LDA gives As substituting for Sb in USb (Pm-3m) (1 in 16) a mean density of states in a window of roughly ±0.4 eV centred on EF of 2.792 states/eV per atom, a spin polarisation of the electronic states near the Fermi level of 70.24 %, a total magnetic moment per cell of 40.7 μ_B and a maximum site-projected spin moment of 2.162 μ_B. PET-MAD-S 1.6 (machine-learned potential) gives a neutral Si-on-Cu antisite defect (Si_Cu) (next to 6 Cu and 6 Si) in Cu3Si2 (R-3m, rhombohedral) (supercell size: 35 atoms, chemical potential limit: Si-rich) a formation energy E_f of 1.63 eV. LDA gives GaInS3 (Cmc2_1, orthorhombic) a formation energy from the elements of -0.73 eV atom⁻¹. As measured, undoped Bi4Si3O12 (I-43d) has an optical gap of 4.35 eV (single crystal, transmission cut-off wavelength). HSE06 gives W substituting for Bi in Bi4Si3O12 (I-43d) (1 in 8) (remark: doubtful) a calculated largest Eg near the Fermi energy of 2.843 eV. PBEsol predicts that the (110) surface plane of IrCuS2 (P2_1/m, monoclinic) (12.2 Å thick) has an electron affinity (EA) of 4.60 eV. PBEsol predicts that Eu substituting for La in rhombohedral LaAlO3 (R-3c) (1 in 8) has a lattice parameter along the a axis of 5.346 Å, a cell length c of 13.02 Å, an average distance from the dopant site to its 12 nearest neighbors of 2.658 Å and a change in cell volume per atom of -0.487 %. MS-B86bl gives the (010) surface plane of Pd4InSb3 (Imm2, orthorhombic) (11.2 Å thick) (remark: doubtful: the cells may differ in a second way, such as a distortion that only some of them made, so their differences needn't come from the stated change) a work function Φ of 4.79 eV. PBEsol gives the (010) surface of Y2Se3 (C2/c) (12.0 Å film) a γ_surf of 0.48 J/m2. HSEsol gives a neutral Si-site vacancy (V_Si) (site 6 of 7) in TaSi7C8 (Cm, monoclinic) (32-atom supercell) a mean density of states in a window of roughly ±0.4 eV centred on EF of 0.128 states/eV per atom. PBEsol gives the (010) surface plane of Cu3Co3Ta2 (Cm, monoclinic) (7.2 Å thick) a ⟨dNN⟩ of 2.458 Å, a slab thickness between the outermost nuclei of 5.478 Å and a shortest interatomic distance of 2.406 Å. r²SCAN+D3(BJ) gives Au substituting for Ag (next to 5 Ag and 7 Pt) in Pt7Ag5 (P2/m) (1 in 10) a substitution energy of -0.05 eV. vdW-DF3-opt2 gives Al2Ta3 (P4/mbm, tetragonal) a mean density of states in a window of roughly ±0.2 eV centred on EF of 0.324 states/eV per atom.